Crystal	Space group	Case	Functional	Remark	Result	experimental value
Ge1 In2 Na2 Se6	Cc, No. 9	-	LAK	-	lattice constant a 12.960 Å; lattice constant b 8.215 Å; lattice constant c 13.132 Å; cell angle β 109.14 degrees	-
Na2Ta4O11	R-3c	-	r2SCAN+D3	-	volume 11.9 Å³ per atom	volume 11.99 Å³/atom (diffraction)
spherocobaltite (CoCO3)	-	-	r2SCAN+D3	D3 may have made this false	elastic constant C33 167 GPa; elastic constant C44 56.8 GPa; elastic constant C66 75.4 GPa	-
hcp Tc	P63/mmc	-	PBE+D3	-	longitudinal speed of sound 6.69 km/s; transverse speed of sound 3.59 km/s; Debye temperature 494 K	longitudinal speed of sound 6220 m/s (hcp, polycrystal, 298 K), transverse speed of sound 3270 m/s (hcp, polycrystal, 298 K), Debye temperature 411 K (A3)
InVO4-III	-	-	optB88-vdW	-	bulk modulus 80 GPa	bulk modulus 69 GPa (CrVO4-type)
BaTi4O9 (barium titanium oxide)	Pmmn, No. 59	-	PBE0	of the electrons alone, at long wavelengths	refractive index 2.17; birefringence 0.0514	refractive index 2.44 (orthorhombic, at 589 nm, greatest principal value)
SrCd2Sb2 (strontium cadmium antimonide)	P-3m1, No. 164	on the r2SCAN+rVV10 structure	r2SCANh	-	computed band gap 0.80 eV	-
B9 Ba1 Li1 O15	R-3c, No. 167	on the r2SCAN structure	PBE0	-	computed band gap 8.20 eV	-
Cu3N (copper nitride)	Pm-3m, No. 221	-	OFR2	-	lattice constant a 3.776 Å	a = 3.815 Å (D0_9)
orthorhombic CaCl2	Pnnm	-	r2SCAN+D3	-	volume 27.4 Å³ per atom	volume 28.09 Å³/atom (diffraction)
BaGd2CuO5	Pnma	-	BLYP	-	volume 15.1 Å³ per atom	volume 14.16 Å³/atom (diffraction)
jalpaite Ag3CuS2	-	-	r2SCAN+D4	-	lattice constant a 8.226 Å; lattice constant c 12.549 Å	a = 8.648, c = 11.788 Å (tetragonal jalpaite, powder, 300 K, diffraction)
CuAs2O4	P42/mbc	-	revPBE	it relaxed far from the starting structure; the highest of several in any direction	LO phonon at Γ 725 cm⁻¹	-
hexagonal CdSe	-	-	r2SCAN0	-	bulk modulus 54 GPa	bulk modulus 53.4 GPa
1T-NiTe2	P-3m1, No. 164	-	HSEsol	-	energy of formation -0.33 eV per atom	formation enthalpy -21 kcal/mol, or -0.304 eV/atom (298 K)
chalcopyrite AgGaSe2	-	-	OFR2	-	isotropic shear modulus 16.6 GPa; isotropic Young's modulus 45.7 GPa; isotropic Poisson's ratio 0.375; elastic constant C11 78.6 GPa; elastic constant C12 53.8 GPa; elastic constant C13 53.2 GPa	C11 80.1 GPa (inelastic neutron scattering), C12 51.6 GPa (inelastic neutron scattering), C13 52.6 GPa (inelastic neutron scattering)